formula  space group  case  method  remark  result  expt.
BTO (BaTiO3)  P2_1/m, No. 11  -  r2SCAN meta-GGA  doubtful: two programs disagree under PBEsol  unit-cell parameter a 6.168 angstrom  -
Y2Fe4Si3Ge  Amm2  -2.4% biaxial strain in the (001) plane  r2SCAN meta-GGA  -  unit-cell parameter a 5.476 angstrom; lattice constant b 5.474 angstrom; cell parameter along the c axis 9.751 angstrom; ρ 6.341 g/cm³; mean nearest-neighbour distance 2.386 angstrom; minimum first-shell coordination distance d_min of Si 2.218 angstrom  -
Na4H2O2BrCl  Pm  -1% uniaxial strain along [010]  HSE06 hybrid DFT  -  unit-cell parameter a 6.263 angstrom; lattice constant b 3.662 angstrom; cell parameter along the c axis 7.424 angstrom; ρ 2.468 g/cm³; mean nearest-neighbour distance 1.872 angstrom; minimum first-shell coordination distance d_min of O 0.961 angstrom  -
ClH2HgN  Pmma, No. 51  -  HSE06+D3  -  unit-cell parameter a 6.791 angstrom; lattice constant b 4.383 angstrom; cell parameter along the c axis 5.080 angstrom; ρ 5.536 g/cm³; mean nearest-neighbour distance 1.489 angstrom; minimum first-shell coordination distance d_min of Hg 2.086 angstrom  ClH2HgN (phase not stated): density = 5.7 g/cm³ (293 K)
Ba2ZrSnO6  Fm-3m  at 3 GPa  r2SCAN meta-GGA  -  unit-cell parameter a 8.282 angstrom; ρ 6.788 g/cm³; mean nearest-neighbour distance 2.235 angstrom; minimum first-shell coordination distance d_min of Sn 2.058 angstrom; distance from Sn to its farthest first-shell neighbor 2.058 angstrom; relative volume change -1.756 %  -
Sc2AsSe  C2/m  -  r2SCAN meta-GGA  -  unit-cell parameter a 6.687 angstrom; lattice constant b 3.863 angstrom; cell parameter along the c axis 6.733 angstrom; ρ 4.933 g/cm³; mean nearest-neighbour distance 2.711 angstrom; average distance from Se to its 6 nearest neighbors 2.793 angstrom  -
Mg3BN3  P4/mmm  +1.2% uniaxial strain along [110]  r2SCAN meta-GGA  -  unit-cell parameter a 3.087 angstrom; cell parameter along the c axis 7.838 angstrom; ρ 2.796 g/cm³; mean nearest-neighbour distance 1.747 angstrom; minimum first-shell coordination distance d_min of N 1.341 angstrom; distance from N to its farthest first-shell neighbor 2.202 angstrom  Mg3BN3 (tetragonal, high-pressure phase): density = 2.75 g/cm³
F6NiSr  R-3m, No. 166  at a pressure of 8 GPa  HSE06 hybrid DFT  -  unit-cell parameter a 6.900 angstrom; cell parameter along the c axis 6.503 angstrom; ρ 4.837 g/cm³; mean nearest-neighbour distance 1.853 angstrom; minimum first-shell coordination distance d_min of Ni 1.748 angstrom; distance from Ni to its farthest first-shell neighbor 1.748 angstrom  F6NiSr (R-3m) at ambient pressure: a = 7.074, c = 6.656 Å (diffraction)
K2NaO8V  I-42m, No. 121  -  r2SCAN meta-GGA  -  unit-cell parameter a 6.608 angstrom; cell parameter along the c axis 7.236 angstrom; ρ 2.944 g/cm³; mean nearest-neighbour distance 1.772 angstrom  -
ordered Sn0.25Si0.75  P2/m, No. 10  -  r2SCAN meta-GGA  -  unit-cell parameter a 6.670 angstrom; lattice constant b 4.026 angstrom; cell parameter along the c axis 6.969 angstrom; ρ 3.602 g/cm³; mean nearest-neighbour distance 2.409 angstrom; β angle of the conventional unit cell 90.28 deg  -
ordered Si0.5Sn0.5  P-6m2, No. 187  at a pressure of 0.5 GPa  HSE06 hybrid DFT  -  unit-cell parameter a 4.216 angstrom; cell parameter along the c axis 6.961 angstrom; ρ 4.551 g/cm³; mean nearest-neighbour distance 2.477 angstrom; minimum first-shell coordination distance d_min of Si 2.363 angstrom; distance from Si to its farthest first-shell neighbor 2.590 angstrom  -
GeInS3  C2/m, No. 12  -  rVV10  -  unit-cell parameter a 12.38 angstrom; lattice constant b 3.718 angstrom; cell parameter along the c axis 10.21 angstrom; ρ 4.010 g/cm³; mean nearest-neighbour distance 2.353 angstrom; β angle of the conventional unit cell 90.21 deg  -
TiSiO4  I-4  -  DFT (PBEsol)  -  unit-cell parameter a 5.591 angstrom; cell parameter along the c axis 7.908 angstrom; ρ 1.880 g/cm³; mean nearest-neighbour distance 1.655 angstrom; minimum first-shell coordination distance d_min of O 1.627 angstrom; distance from O to its farthest first-shell neighbor 1.797 angstrom  -
LaO2Sc  R-3m, No. 166  at a pressure of 12 GPa  DFT (PBEsol)  -  unit-cell parameter a 3.657 angstrom; cell parameter along the c axis 17.94 angstrom; ρ 5.173 g/cm³; mean nearest-neighbour distance 2.045 angstrom; average distance from the La site to its 6 nearest neighbors 2.358 angstrom  -
NiAs-type MgSe  P63/mmc  +1.5% biaxial strain in the (0001) plane  r2SCAN meta-GGA  -  unit-cell parameter a 3.899 angstrom; cell parameter along the c axis 6.369 angstrom; ρ 4.091 g/cm³; mean nearest-neighbour distance 2.757 angstrom; minimum first-shell coordination distance d_min of Mg 2.757 angstrom; distance from Mg to its farthest first-shell neighbor 2.757 angstrom  unstrained MgSe (rock salt, Fm-3m): density = 4.2 g/cm³
B4LuY3  Cm, No. 8  (001)-plane biaxial strain: -0.8%  r2SCAN meta-GGA  -  unit-cell parameter a 7.009 angstrom; lattice constant b 6.315 angstrom; cell parameter along the c axis 6.668 angstrom; ρ 5.654 g/cm³; mean nearest-neighbour distance 2.144 angstrom; minimum first-shell coordination distance d_min of Y 2.612 angstrom  -